Relaxed structures from a DFT study of C on Si's site in MoSi2 (P6222)

They can include metastable forms and reference structures, such as a clean host or a free molecule. Learned potentials proposed many of the starting structures, and made any amorphous part.

A periodic cell (CMo24Si47, charge -2), relaxed in r2SCAN with forces of up to 0.35 eV/Å left:
72
Lattice="0 -7.9397 -6.5772 0 -7.9397 6.5772 -9.1679 0 -6.5772" pbc="T T T"
Si -8.089 -8.596 -10.958
Mo -8.029 -9.935 -8.765
Si -5.719 -8.589 -8.767
Si -8.067 -7.3 -8.766
Mo -5.742 -5.945 -8.766
Si -7.999 -4.604 -8.76
Si -6.8 -13.139 -6.686
Mo -9.116 -12.009 -6.59
Si -6.871 -10.608 -6.587
Si -4.585 -9.234 -6.58
Mo -2.37 -7.987 -6.576
Mo -6.888 -7.937 -6.583
Si -4.574 -6.635 -6.595
Si -6.892 -5.271 -6.586
Mo -4.58 -3.975 -6.575
Si -6.887 -2.669 -6.594
C -8.335 -14.125 -6.383
Si -1.087 -7.282 -4.526
Si -5.712 -15.213 -4.358
Si -5.78 -12.556 -4.397
Si -8 -11.265 -4.394
Si -3.439 -11.262 -4.38
Mo -1.172 -9.969 -4.379
Mo -5.742 -9.924 -4.392
Si -8.032 -8.573 -4.354
Si -3.452 -8.593 -4.377
Si -5.717 -7.291 -4.404
Mo -8.021 -5.953 -4.413
Mo -3.448 -5.959 -4.4
Si -5.755 -4.61 -4.408
Si -1.19 -4.643 -4.376
Si -8.024 -3.312 -4.406
Si -3.417 -3.328 -4.408
Mo -5.75 -1.961 -4.427
Mo -8.047 -13.928 -4.327
Mo -1.174 -13.896 -2.266
Si -3.466 -15.228 -2.209
Si -3.411 -12.571 -2.176
Si -5.757 -11.253 -2.193
Si -1.181 -11.286 -2.188
Mo -8.031 -9.919 -2.191
Mo -3.458 -9.924 -2.185
Si -5.742 -8.578 -2.192
Si -1.142 -8.578 -2.243
Si -3.466 -7.282 -2.207
Mo -1.157 -5.963 -2.197
Mo -5.709 -5.931 -2.241
Si -8.008 -4.614 -2.249
Si -3.418 -4.617 -2.212
Si -5.749 -3.305 -2.221
Si -1.175 -3.309 -2.197
Mo -3.455 -1.994 -2.233
Si -8.114 -7.237 -2.119
Si -2.209 -13.323 0.003
Si -2.276 -10.648 -0.011
Si -4.592 -9.221 -0.007
Si -0.01 -9.208 -0.017
Mo -6.946 -7.861 0.027
Mo -2.297 -7.937 -0.002
Si -4.593 -6.635 -0.015
Si -0.003 -6.636 -0.009
Si -2.303 -5.275 -0.012
Mo -4.571 -3.958 -0.006
Mo -0.015 -3.972 -0.006
Si -2.292 -2.667 -0.017
Si -0.048 -1.206 0.023
Mo -1.135 -9.941 2.165
Si -3.459 -8.585 2.18
Si -1.131 -7.3 2.183
Mo -3.468 -5.948 2.174
Si -1.189 -4.627 2.186
Si -1.106 -8.552 4.423

A periodic cell (CMo24Si47, charge -3, atomic moments summing to 0.8 μB), relaxed in r2SCAN with forces of up to 0.45 eV/Å left:
72
Lattice="0 -7.9397 -6.5772 0 -7.9397 6.5772 -9.1679 0 -6.5772" pbc="T T T"
C -8.72 -7.484 -12.142
Si -7.953 -8.644 -10.874
Mo -8.002 -9.922 -8.781
Si -5.704 -8.59 -8.762
Si -8.038 -7.267 -8.781
Mo -5.731 -5.927 -8.76
Si -7.998 -4.604 -8.779
Si -6.954 -13.215 -6.644
Mo -9.156 -11.818 -6.578
Si -6.864 -10.604 -6.572
Si -4.604 -9.246 -6.586
Mo -2.436 -7.994 -6.588
Mo -6.893 -7.935 -6.579
Si -4.587 -6.626 -6.595
Si -6.894 -5.269 -6.578
Si -6.886 -2.666 -6.569
Si -1.15 -7.347 -4.514
Si -5.686 -15.201 -4.361
Mo -7.903 -13.849 -4.403
Si -5.745 -12.541 -4.412
Si -3.425 -11.271 -4.387
Si -8.004 -11.232 -4.37
Mo -1.186 -10.007 -4.408
Mo -5.753 -9.9 -4.373
Si -3.482 -8.605 -4.393
Si -5.72 -7.277 -4.394
Mo -8.019 -5.959 -4.384
Mo -3.433 -5.956 -4.425
Si -5.753 -4.613 -4.396
Si -1.123 -4.623 -4.42
Si -8.041 -3.331 -4.398
Si -3.39 -3.332 -4.405
Mo -5.753 -1.965 -4.397
Si -8.039 -8.562 -4.328
Mo -1.171 -13.884 -2.254
Mo -1.146 -5.996 -2.272
Si -3.47 -15.213 -2.216
Si -3.404 -12.565 -2.166
Si -1.171 -11.267 -2.195
Si -5.763 -11.238 -2.189
Mo -3.446 -9.916 -2.2
Si -5.726 -8.555 -2.191
Si -1.116 -8.598 -2.247
Si -3.452 -7.288 -2.219
Mo -5.697 -5.926 -2.22
Si -8.039 -4.631 -2.189
Si -3.42 -4.629 -2.217
Si -5.761 -3.316 -2.203
Si -1.172 -3.32 -2.191
Mo -3.46 -2.006 -2.23
Mo -8.052 -9.902 -2.123
Si -8.119 -7.218 -2.074
Si -2.154 -13.289 -0.004
Mo -4.58 -11.896 0.009
Si -2.276 -10.615 -0.009
Si -0.008 -9.252 0
Si -4.602 -9.22 -0.014
Mo -6.801 -7.871 -0.015
Mo -2.273 -7.944 -0.003
Si -4.571 -6.627 -0.023
Si -0.003 -6.631 -0.013
Si -2.294 -5.288 -0.022
Mo -4.584 -3.961 -0.009
Mo -0.015 -4.029 -0.015
Si -2.308 -2.688 -0.022
Si -0.102 -1.135 0.043
Mo -1.149 -9.912 2.22
Si -3.453 -8.591 2.18
Si -1.12 -7.305 2.192
Mo -3.456 -5.95 2.165
Si -1.181 -4.641 2.187
Si -1.129 -8.547 4.425

A periodic cell (CMo24Si47, charge -4), relaxed in r2SCAN with forces of up to 0.33 eV/Å left:
72
Lattice="0 -7.9397 -6.5772 0 -7.9397 6.5772 -9.1679 0 -6.5772" pbc="T T T"
Si -8.019 -8.591 -10.996
Mo -8.021 -9.982 -8.784
Si -5.7 -8.626 -8.773
Si -8.044 -7.334 -8.773
Mo -5.713 -5.986 -8.763
Si -7.977 -4.646 -8.776
C -8.894 -13.542 -7.576
Si -7.193 -13.446 -6.671
Si -6.835 -10.702 -6.565
Si -4.571 -9.266 -6.582
Si -9.157 -9.235 -6.563
Mo -6.869 -7.972 -6.586
Mo -2.332 -7.987 -6.601
Si -9.148 -6.666 -6.591
Si -4.552 -6.661 -6.592
Si -6.867 -5.307 -6.588
Mo -9.151 -4.023 -6.589
Si -6.841 -2.703 -6.615
Si -9.158 -1.187 -6.597
Mo -9.127 -11.824 -6.443
Si -1.021 -7.268 -4.577
Si -5.753 -12.615 -4.465
Si -8.006 -3.306 -4.461
Si -5.718 -15.247 -4.394
Si -7.966 -11.271 -4.364
Si -3.417 -11.278 -4.387
Mo -1.127 -9.964 -4.428
Mo -5.709 -9.933 -4.384
Si -3.417 -8.6 -4.398
Si -5.713 -7.309 -4.386
Mo -7.997 -5.994 -4.403
Mo -3.444 -5.972 -4.404
Si -5.726 -4.652 -4.39
Si -1.145 -4.677 -4.38
Si -3.409 -3.355 -4.4
Mo -5.719 -2.034 -4.379
Mo -7.974 -13.924 -4.31
Si -8.022 -8.583 -4.314
Mo -1.206 -13.991 -2.343
Si -1.113 -8.6 -2.256
Si -7.945 -4.59 -2.329
Si -3.489 -15.271 -2.229
Si -3.394 -12.606 -2.196
Si -5.732 -11.307 -2.226
Si -1.169 -11.274 -2.194
Mo -8.015 -10.009 -2.209
Mo -3.414 -9.951 -2.21
Si -5.716 -8.62 -2.212
Si -3.453 -7.315 -2.208
Mo -5.706 -5.981 -2.179
Mo -1.138 -5.996 -2.215
Si -3.404 -4.655 -2.197
Si -5.727 -3.351 -2.168
Si -1.154 -3.348 -2.203
Mo -3.44 -2.022 -2.21
Si -8.145 -7.165 -1.959
Si -2.164 -13.307 -0.016
Mo -4.562 -11.937 -0.009
Si -2.267 -10.653 -0.002
Si -4.581 -9.275 -0.018
Mo -6.79 -8.037 -0.025
Mo -2.277 -7.964 -0.022
Si -4.583 -6.654 -0.006
Si -2.286 -5.308 -0.024
Mo -4.514 -3.967 0.007
Si -2.271 -2.707 -0.022
Mo -3.472 -5.978 2.144
Mo -1.177 -9.925 2.198
Si -3.449 -8.624 2.172
Si -1.135 -7.35 2.16
Si -1.169 -4.636 2.156
Si -1.085 -8.609 4.392

A periodic cell (CMo54Si107, charge -4), relaxed in r2SCAN:
162
Lattice="0 0 13.1544 13.7519 0 0 6.876 11.9095 0" pbc="T T T"
Mo 6.886 0 0.002
Si 4.593 1.296 0
Si 6.872 2.674 -0.001
Mo 4.585 3.986 0.007
Mo 13.625 4.057 0.039
Si 16.02 5.239 0.002
Si 6.859 5.276 0.001
Si 11.432 5.293 0.011
Si 9.155 6.643 -0.001
Si 13.725 6.605 0.007
Mo 6.871 7.926 0.001
Si 9.159 9.235 0.004
Si 13.756 9.237 0.003
Si 16.061 10.616 0.005
Si 6.886 10.753 0.003
Mo 9.275 11.821 0.014
Mo 18.272 11.891 0.023
Si 11.47 2.612 0.051
Si 12.722 0.711 2.014
Si 3.465 0.653 2.211
Si 8.04 0.652 2.186
Mo 5.734 1.991 2.193
Mo 10.279 1.999 2.209
Si 3.388 3.307 2.15
Si 8.003 3.327 2.19
Si 12.595 3.298 2.188
Si 5.741 4.622 2.19
Si 10.327 4.624 2.2
Si 14.901 4.612 2.206
Mo 8.017 5.96 2.193
Mo 17.182 5.96 2.186
Si 5.709 7.302 2.186
Si 10.29 7.297 2.2
Si 14.869 7.294 2.183
Si 8.033 8.602 2.187
Si 12.62 8.589 2.199
Si 17.209 8.595 2.178
Mo 5.736 9.915 2.186
Mo 10.329 9.906 2.221
Mo 14.897 9.926 2.192
Si 7.995 11.292 2.168
Si 12.59 11.262 2.19
Si 17.183 11.274 2.202
Mo 1.171 1.998 2.291
Mo 12.58 5.987 2.253
Si 19.502 11.297 4.332
Si 1.121 0.635 4.39
Si 5.716 0.657 4.387
Si 10.301 0.657 4.379
Mo 3.464 1.998 4.407
Mo 8.016 1.99 4.389
Mo 12.595 1.985 4.391
Si 5.751 3.326 4.382
Si 10.332 3.327 4.387
Si 14.936 3.329 4.392
Si 3.429 4.616 4.356
Si 8.001 4.628 4.38
Si 12.575 4.611 4.373
Mo 5.731 5.966 4.381
Mo 10.301 5.966 4.401
Mo 14.906 5.972 4.386
Si 8.04 7.301 4.38
Si 12.624 7.31 4.39
Si 17.212 7.3 4.374
Si 5.714 8.605 4.378
Si 10.286 8.594 4.388
Si 14.883 8.598 4.377
Mo 8.021 9.929 4.386
Mo 12.617 9.939 4.392
Mo 17.192 9.933 4.38
Si 10.338 11.268 4.385
Si 14.919 11.267 4.382
Si 16.07 5.288 6.542
Mo 6.882 0 6.575
Mo 11.458 0.004 6.573
Si 4.593 1.301 6.577
Si 9.167 1.304 6.566
Si 13.746 1.3 6.56
Si 2.302 2.68 6.573
Si 6.881 2.683 6.57
Si 11.464 2.682 6.572
Mo 4.592 3.987 6.568
Mo 9.163 3.986 6.567
Mo 13.75 3.983 6.559
Si 6.88 5.285 6.572
Si 11.456 5.279 6.566
Si 4.592 6.655 6.573
Si 9.163 6.653 6.576
Si 13.755 6.657 6.562
Mo 6.874 7.956 6.58
Mo 11.459 7.957 6.573
Mo 16.049 7.953 6.573
Si 9.165 9.259 6.578
Si 13.76 9.255 6.573
Si 18.344 9.262 6.575
Si 6.877 10.624 6.584
Si 11.463 10.616 6.576
Si 16.051 10.619 6.576
Mo 9.175 11.907 6.575
Mo 1.155 1.985 8.717
Mo 5.755 1.991 8.742
Mo 10.295 2.002 8.728
Si 14.906 4.69 8.668
Mo 12.598 5.979 8.74
Si 3.466 0.649 8.765
Si 8.05 0.661 8.761
Si 12.623 0.662 8.765
Si 3.445 3.33 8.759
Si 8.006 3.332 8.76
Si 12.583 3.339 8.772
Si 5.759 4.63 8.761
Si 10.326 4.629 8.763
Mo 8.019 5.971 8.762
Mo 17.193 5.965 8.753
Si 5.709 7.312 8.773
Si 10.288 7.308 8.766
Si 14.883 7.321 8.763
Si 8.038 8.612 8.773
Si 12.625 8.603 8.764
Si 17.218 8.606 8.765
Mo 10.318 9.934 8.77
Mo 14.903 9.934 8.762
Mo 19.476 9.948 8.777
Si 7.999 11.313 8.834
Si 12.598 11.27 8.768
Si 17.176 11.281 8.778
Si 15.114 3.42 10.696
Mo 3.545 1.975 10.931
Mo 12.532 2.063 10.941
Si 12.566 4.673 10.936
Mo 5.733 5.966 10.947
Mo 14.904 5.952 10.922
Mo 17.185 9.925 10.948
Si 5.733 0.653 10.961
Si 10.326 0.688 10.961
Mo 8.021 1.996 10.954
Si 5.761 3.324 10.958
Si 10.321 3.331 10.972
Si 3.459 4.635 10.982
Si 8.001 4.632 10.96
Mo 10.306 5.975 10.954
Si 8.033 7.316 10.96
Si 12.629 7.302 10.959
Si 17.212 7.301 10.953
Si 5.716 8.613 10.97
Si 10.288 8.598 10.967
Si 14.885 8.598 10.963
Mo 8.011 9.904 10.96
Mo 12.626 9.924 10.954
Si 10.348 11.269 10.954
Si 14.933 11.272 10.964
Si 19.539 11.326 11.01
Si 1.097 0.82 11.231
C 14.359 2.503 12.023
Si 9.167 1.309 13.148
Si 2.078 2.412 13.132
Mo 9.154 3.98 13.148
Mo 16.038 7.931 13.145
Si 18.346 9.253 13.146
Si 4.576 6.64 13.152
Mo 11.459 7.942 13.152
Si 11.47 10.595 13.152

A periodic cell (CMo24Si47, charge -4), relaxed in r2SCAN with forces of up to 0.24 eV/Å left:
72
Lattice="0 -7.9397 -6.5772 0 -7.9397 6.5772 -9.1679 0 -6.5772" pbc="T T T"
Si -8.075 -8.562 -10.995
Mo -8.023 -9.895 -8.793
Si -5.737 -8.596 -8.759
Si -8.089 -7.297 -8.763
Mo -5.742 -5.942 -8.767
Si -8.014 -4.618 -8.747
Si -7.558 -13.587 -6.72
Si -6.898 -10.66 -6.559
Si -4.624 -9.237 -6.558
Mo -6.908 -7.931 -6.569
Si -4.612 -6.622 -6.577
Si -6.902 -5.273 -6.577
Mo -4.607 -3.964 -6.576
Si -6.919 -2.667 -6.572
Mo -4.553 -11.883 -6.543
Mo -2.458 -7.972 -6.537
Si -5.823 -12.574 -4.479
Si -1.1 -7.237 -4.51
Si -5.726 -15.223 -4.353
Si -8.033 -11.258 -4.371
Si -3.429 -11.266 -4.372
Mo -5.768 -9.9 -4.366
Mo -1.135 -9.941 -4.394
Si -8.089 -8.635 -4.431
Si -3.477 -8.581 -4.358
Si -5.73 -7.285 -4.377
Mo -8.035 -5.958 -4.379
Mo -3.494 -5.936 -4.374
Si -5.763 -4.597 -4.374
Si -1.171 -4.627 -4.382
Si -8.041 -3.277 -4.422
Si -3.454 -3.318 -4.373
Mo -5.737 -1.985 -4.384
Mo -8.034 -13.845 -4.276
Si -7.928 -7.374 -2.354
Si -3.502 -15.226 -2.164
Si -3.402 -12.573 -2.152
Si -5.775 -11.28 -2.214
Si -1.194 -11.225 -2.188
Mo -8.072 -9.933 -2.173
Mo -3.457 -9.92 -2.206
Si -5.715 -8.604 -2.175
Si -1.149 -8.549 -2.247
Si -3.496 -7.271 -2.173
Mo -5.761 -5.953 -2.182
Mo -1.194 -5.963 -2.198
Si -3.435 -4.615 -2.175
Si -8.026 -4.544 -2.223
Si -1.195 -3.322 -2.163
Mo -3.484 -1.985 -2.192
Mo -1.141 -13.888 -2.11
Si -5.783 -3.323 -2.146
C -8.691 -7.032 -0.748
Si -0.053 -0.815 -0.076
Mo -0.061 -11.757 0.013
Si -2.324 -10.604 0.008
Si -4.579 -9.246 0.003
Si -0.05 -9.234 -0.029
Mo -6.785 -7.989 0.046
Mo -2.309 -7.932 0.007
Si -4.632 -6.577 0.031
Si -0.021 -6.619 0.001
Si -2.312 -5.274 0.01
Mo -0.02 -4.032 0.007
Si -2.297 -2.66 0.014
Si -2.234 -13.267 0.053
Mo -1.203 -9.901 2.205
Si -3.468 -8.583 2.205
Si -1.14 -7.294 2.234
Mo -3.422 -5.964 2.22
Si -1.157 -4.642 2.233
Si -1.231 -8.622 4.391

A periodic cell (CMo24Si47, charge -3, net moment 1 μB), relaxed in HSE06 with forces of up to 0.14 eV/Å left:
72
Lattice="0 -7.9397 -6.5772 0 -7.9397 6.5772 -9.1679 0 -6.5772" pbc="T T T"
Si -8.041 -8.56 -10.962
Mo -8.031 -9.955 -8.767
Si -5.708 -8.6 -8.738
Si -8.062 -7.313 -8.739
Mo -5.727 -5.958 -8.731
Si -8.001 -4.622 -8.738
C -8.673 -13.553 -7.584
Si -7.098 -13.457 -6.593
Mo -6.893 -7.962 -6.556
Si -4.591 -6.651 -6.553
Si -6.888 -5.285 -6.551
Si -6.868 -2.682 -6.573
Mo -4.575 -11.897 -6.535
Si -6.891 -10.667 -6.55
Si -4.591 -9.247 -6.544
Mo -2.365 -7.963 -6.538
Mo -4.591 -3.976 -6.548
Si -1.044 -7.247 -4.534
Si -5.786 -12.581 -4.396
Si -3.436 -11.264 -4.366
Mo -5.751 -9.923 -4.359
Mo -1.147 -9.946 -4.386
Si -3.448 -8.588 -4.352
Si -5.728 -7.303 -4.355
Mo -8.024 -5.976 -4.373
Mo -3.461 -5.955 -4.364
Si -1.163 -4.659 -4.352
Si -5.736 -4.631 -4.354
Si -8.022 -3.277 -4.432
Si -3.424 -3.327 -4.351
Si -5.718 -15.232 -4.345
Mo -8.005 -13.892 -4.268
Si -8.032 -11.265 -4.347
Si -8.057 -8.571 -4.309
Mo -5.723 -2.019 -4.336
Si -7.898 -4.57 -2.341
Si -3.469 -15.217 -2.165
Mo -1.214 -13.821 -2.165
Si -3.441 -12.561 -2.155
Si -5.767 -11.273 -2.183
Si -1.193 -11.205 -2.191
Mo -8.05 -9.957 -2.168
Mo -3.443 -9.93 -2.18
Si -5.713 -8.607 -2.17
Si -1.131 -8.568 -2.22
Si -3.457 -7.294 -2.171
Mo -5.676 -5.978 -2.162
Mo -1.164 -5.975 -2.166
Si -3.421 -4.631 -2.159
Si -1.176 -3.324 -2.16
Mo -3.451 -1.996 -2.162
Si -5.733 -3.325 -2.14
Si -8.065 -7.181 -1.958
Si -2.309 -10.598 0.039
Si -4.595 -9.263 0.03
Si -0.026 -9.268 0.031
Mo -6.774 -8.037 0.035
Mo -2.293 -7.956 0.028
Si -4.58 -6.655 0.03
Si -0.002 -6.65 0.019
Si -2.3 -5.276 0.022
Mo -0.003 -4.001 0.028
Si -2.292 -2.676 0.018
Si -0.004 -1.151 0.028
Si -2.293 -13.277 0.072
Mo -0.113 -11.857 0.057
Si -3.46 -8.598 2.228
Si -1.145 -7.295 2.217
Mo -3.459 -5.967 2.189
Si -1.174 -4.615 2.221
Mo -1.173 -9.902 2.264
Si -1.113 -8.549 4.46

A periodic cell (CMo24Si47, charge -1, net moment 1 μB), relaxed in HSE06 with forces of up to 0.22 eV/Å left:
72
Lattice="0 -7.9397 -6.5772 0 -7.9397 6.5772 -9.1679 0 -6.5772" pbc="T T T"
Si -8.077 -8.597 -10.961
Mo -8.032 -9.94 -8.762
Si -5.719 -8.591 -8.771
Si -8.066 -7.292 -8.77
Mo -5.753 -5.949 -8.781
Si -8.009 -4.6 -8.761
Si -6.803 -13.161 -6.643
Mo -9.107 -12.045 -6.576
Si -6.871 -10.611 -6.587
Si -4.585 -9.237 -6.582
Mo -2.373 -7.988 -6.579
Mo -6.888 -7.939 -6.589
Si -9.167 -6.63 -6.585
Si -4.575 -6.634 -6.595
Si -6.887 -5.274 -6.585
Mo -4.575 -3.982 -6.58
Si -6.883 -2.673 -6.591
C -8.42 -14.149 -6.39
Si -1.093 -7.272 -4.522
Si -5.706 -15.219 -4.372
Mo -8.045 -13.911 -4.358
Si -5.762 -12.555 -4.39
Si -8.006 -11.251 -4.383
Si -3.433 -11.257 -4.384
Mo -5.744 -9.926 -4.389
Mo -1.16 -9.949 -4.379
Si -8.031 -8.575 -4.358
Si -3.456 -8.592 -4.379
Si -5.721 -7.288 -4.402
Mo -8.018 -5.955 -4.41
Mo -3.451 -5.959 -4.391
Si -5.752 -4.619 -4.403
Si -1.193 -4.643 -4.369
Si -8.026 -3.312 -4.402
Si -3.419 -3.326 -4.407
Mo -5.753 -1.963 -4.427
Mo -1.17 -13.894 -2.269
Si -3.462 -15.23 -2.213
Si -3.411 -12.571 -2.182
Si -5.756 -11.252 -2.192
Si -1.174 -11.28 -2.189
Mo -8.029 -9.916 -2.183
Mo -3.455 -9.925 -2.183
Si -5.74 -8.578 -2.192
Si -1.139 -8.575 -2.239
Si -3.465 -7.286 -2.208
Mo -1.152 -5.959 -2.198
Mo -5.719 -5.942 -2.219
Si -8.016 -4.626 -2.242
Si -3.418 -4.615 -2.21
Si -5.753 -3.31 -2.217
Si -1.173 -3.305 -2.195
Mo -3.455 -1.993 -2.236
Si -8.116 -7.242 -2.132
Si -2.212 -13.328 -0.002
Si -2.276 -10.654 -0.009
Si -4.588 -9.223 -0.008
Si -0.007 -9.209 -0.016
Mo -2.296 -7.937 -0.007
Mo -6.93 -7.837 0.02
Si -4.576 -6.627 -0.014
Si -2.296 -5.269 -0.013
Mo -4.573 -3.958 -0.009
Mo -0.009 -3.964 -0.005
Si -2.288 -2.661 -0.012
Si -0.04 -1.193 0.013
Mo -1.133 -9.942 2.157
Si -3.458 -8.587 2.178
Si -1.13 -7.298 2.18
Mo -3.466 -5.944 2.172
Si -1.187 -4.624 2.186
Si -1.116 -8.552 4.42

A periodic cell (CMo24Si47, charge -2, net moment 2 μB), relaxed in HSE06 with forces of up to 0.13 eV/Å left:
72
Lattice="0 -7.9397 -6.5772 0 -7.9397 6.5772 -9.1679 0 -6.5772" pbc="T T T"
Si -8.046 -8.557 -10.975
Mo -8.007 -9.901 -8.793
Si -5.719 -8.596 -8.759
Si -8.062 -7.294 -8.763
Mo -5.715 -5.945 -8.751
Si -7.99 -4.624 -8.756
Si -7.013 -13.252 -6.57
Mo -4.591 -11.914 -6.557
Si -6.878 -10.601 -6.565
Si -4.583 -9.231 -6.561
Mo -2.367 -7.972 -6.561
Mo -6.887 -7.931 -6.565
Si -9.166 -6.63 -6.573
Si -4.566 -6.635 -6.57
Si -6.881 -5.271 -6.575
Si -6.892 -2.665 -6.569
Si -1.075 -7.229 -4.487
Si -5.727 -15.214 -4.36
Si -5.765 -12.559 -4.392
Si -8.015 -11.252 -4.372
Si -3.424 -11.26 -4.376
Mo -5.736 -9.912 -4.371
Mo -1.127 -9.932 -4.403
Si -8.055 -8.601 -4.392
Si -3.438 -8.583 -4.372
Si -5.71 -7.285 -4.385
Mo -8.024 -5.96 -4.368
Mo -3.457 -5.941 -4.379
Si -5.743 -4.611 -4.382
Si -1.129 -4.639 -4.39
Si -8.011 -3.303 -4.387
Si -3.422 -3.32 -4.382
Mo -5.733 -1.969 -4.404
Mo -8.012 -13.861 -4.306
Si -3.468 -15.227 -2.168
Si -3.391 -12.576 -2.153
Si -5.745 -11.26 -2.186
Si -1.173 -11.24 -2.184
Mo -8.03 -9.924 -2.173
Mo -3.44 -9.917 -2.196
Si -5.71 -8.589 -2.182
Si -1.128 -8.561 -2.231
Si -7.968 -7.293 -2.237
Si -3.462 -7.278 -2.19
Mo -1.174 -5.964 -2.184
Mo -5.741 -5.95 -2.187
Si -8.009 -4.597 -2.169
Si -3.427 -4.62 -2.182
Si -5.762 -3.309 -2.181
Si -1.185 -3.34 -2.181
Mo -3.473 -2 -2.197
Mo -1.124 -13.914 -2.104
C -9.01 -7.189 -0.628
Si -2.204 -13.249 0.047
Mo -4.579 -11.899 0.008
Mo -0.006 -11.803 0.002
Si -2.293 -10.602 0.009
Si -0.019 -9.262 -0.012
Si -4.588 -9.232 0.005
Mo -6.897 -7.899 0.016
Mo -2.294 -7.941 0.012
Si -4.592 -6.623 0.015
Si -2.3 -5.273 0.013
Mo -0.001 -3.999 0.006
Si -2.288 -2.663 0.005
Si -0.009 -1.14 -0.017
Mo -1.166 -9.912 2.218
Si -3.458 -8.589 2.205
Si -1.131 -7.289 2.217
Mo -3.42 -5.959 2.212
Si -1.139 -4.638 2.228
Si -1.171 -8.623 4.387

A periodic cell (CMo24Si47, charge -3, net moment 1 μB), relaxed in DD-RSH-CAM:
72
Lattice="0 -7.9397 -6.5772 0 -7.9397 6.5772 -9.1679 0 -6.5772" pbc="T T T"
Si -8.039 -8.562 -10.96
Mo -8.029 -9.953 -8.768
Si -5.709 -8.601 -8.738
Si -8.06 -7.312 -8.738
Mo -5.728 -5.959 -8.733
Si -8.003 -4.623 -8.738
C -8.672 -13.557 -7.581
Si -7.094 -13.454 -6.59
Si -6.891 -10.664 -6.55
Mo -6.892 -7.962 -6.554
Si -4.59 -6.65 -6.553
Si -6.889 -5.286 -6.551
Si -6.867 -2.681 -6.573
Mo -4.576 -11.897 -6.535
Si -4.591 -9.248 -6.544
Mo -2.362 -7.963 -6.538
Mo -4.591 -3.977 -6.546
Si -1.045 -7.246 -4.534
Si -5.786 -12.581 -4.395
Si -3.438 -11.263 -4.365
Mo -5.752 -9.923 -4.36
Mo -1.148 -9.946 -4.387
Si -3.446 -8.589 -4.352
Si -5.73 -7.302 -4.355
Mo -8.024 -5.976 -4.375
Mo -3.461 -5.956 -4.364
Si -1.162 -4.658 -4.353
Si -5.735 -4.631 -4.353
Si -8.023 -3.277 -4.432
Si -3.425 -3.327 -4.351
Si -5.72 -15.231 -4.345
Mo -8.007 -13.892 -4.27
Si -8.035 -11.264 -4.348
Si -8.056 -8.571 -4.31
Mo -5.723 -2.019 -4.338
Si -7.899 -4.569 -2.339
Si -3.467 -15.216 -2.165
Mo -1.211 -13.825 -2.165
Si -3.44 -12.563 -2.155
Si -5.765 -11.273 -2.182
Si -1.191 -11.206 -2.188
Mo -8.049 -9.957 -2.168
Mo -3.443 -9.931 -2.179
Si -5.715 -8.608 -2.17
Si -1.132 -8.569 -2.22
Si -3.456 -7.294 -2.171
Mo -5.678 -5.979 -2.162
Mo -1.164 -5.975 -2.168
Si -3.421 -4.631 -2.159
Si -1.175 -3.323 -2.16
Mo -3.45 -1.996 -2.163
Si -5.732 -3.324 -2.14
Si -8.066 -7.184 -1.961
Si -2.308 -10.598 0.038
Si -4.595 -9.264 0.029
Si -0.026 -9.269 0.03
Mo -6.778 -8.035 0.037
Mo -2.294 -7.955 0.028
Si -4.58 -6.653 0.029
Si -0.002 -6.649 0.019
Si -2.3 -5.277 0.021
Mo -0.003 -4 0.028
Si -2.291 -2.676 0.017
Si -0.005 -1.152 0.028
Si -2.292 -13.278 0.07
Mo -0.11 -11.859 0.06
Si -3.459 -8.597 2.228
Si -1.147 -7.294 2.218
Mo -3.462 -5.965 2.188
Si -1.172 -4.616 2.222
Mo -1.175 -9.901 2.263
Si -1.115 -8.551 4.459

A periodic cell (CMo24Si47, charge -1, net moment 1 μB), relaxed in DD-RSH-CAM:
72
Lattice="0 -7.9397 -6.5772 0 -7.9397 6.5772 -9.1679 0 -6.5772" pbc="T T T"
Si -8.075 -8.598 -10.96
Mo -8.032 -9.94 -8.763
Si -5.72 -8.592 -8.77
Si -8.064 -7.291 -8.771
Mo -5.752 -5.948 -8.781
Si -8.009 -4.602 -8.762
Si -6.804 -13.162 -6.643
Mo -9.107 -12.045 -6.575
Si -6.871 -10.609 -6.586
Si -4.585 -9.237 -6.582
Mo -2.369 -7.985 -6.58
Mo -6.888 -7.938 -6.588
Si -9.167 -6.629 -6.586
Si -4.575 -6.632 -6.595
Si -6.888 -5.275 -6.585
Mo -4.575 -3.982 -6.578
Si -6.883 -2.671 -6.591
C -8.427 -14.152 -6.394
Si -1.094 -7.272 -4.521
Si -5.708 -15.219 -4.372
Mo -8.045 -13.91 -4.363
Si -5.761 -12.555 -4.389
Si -8.007 -11.251 -4.384
Si -3.434 -11.256 -4.383
Mo -5.743 -9.925 -4.389
Mo -1.162 -9.95 -4.381
Si -8.03 -8.576 -4.359
Si -3.454 -8.593 -4.379
Si -5.721 -7.287 -4.402
Mo -8.019 -5.955 -4.41
Mo -3.45 -5.959 -4.394
Si -5.751 -4.619 -4.403
Si -1.191 -4.641 -4.37
Si -8.026 -3.311 -4.402
Si -3.421 -3.325 -4.406
Mo -5.752 -1.964 -4.426
Mo -1.168 -13.895 -2.263
Si -3.462 -15.229 -2.213
Si -3.411 -12.571 -2.181
Si -5.755 -11.251 -2.192
Si -1.172 -11.279 -2.188
Mo -8.03 -9.917 -2.184
Mo -3.454 -9.925 -2.183
Si -5.742 -8.578 -2.192
Si -1.14 -8.577 -2.239
Si -3.464 -7.285 -2.208
Mo -1.152 -5.96 -2.199
Mo -5.719 -5.941 -2.22
Si -8.016 -4.627 -2.243
Si -3.419 -4.617 -2.21
Si -5.752 -3.309 -2.216
Si -1.173 -3.305 -2.195
Mo -3.455 -1.993 -2.234
Si -8.115 -7.242 -2.133
Si -2.214 -13.326 -0.002
Si -2.276 -10.651 -0.009
Si -4.59 -9.225 -0.008
Si -0.008 -9.212 -0.016
Mo -2.295 -7.937 -0.006
Mo -6.933 -7.836 0.022
Si -4.576 -6.627 -0.014
Si -2.297 -5.271 -0.013
Mo -4.573 -3.959 -0.007
Mo -0.009 -3.963 -0.004
Si -2.288 -2.66 -0.012
Si -0.04 -1.195 0.012
Mo -1.134 -9.941 2.159
Si -3.457 -8.587 2.178
Si -1.132 -7.297 2.181
Mo -3.465 -5.943 2.173
Si -1.185 -4.625 2.187
Si -1.118 -8.554 4.418
